Calculated properties

Within HSE06, Li2TiSiO5 (lithium titanosilicate) (space group P4/nmm, tetragonal) is found to have a calculated E_gap of 5.27 eV.
Measurements on SiP2 (Pnma) find an optical gap of 2.06 eV (5.5 K, A-exciton photoluminescence). Within r2SCAN, orthorhombic SiP2 (space group Pnma) is found to have a calculated E_gap of 1.62 eV.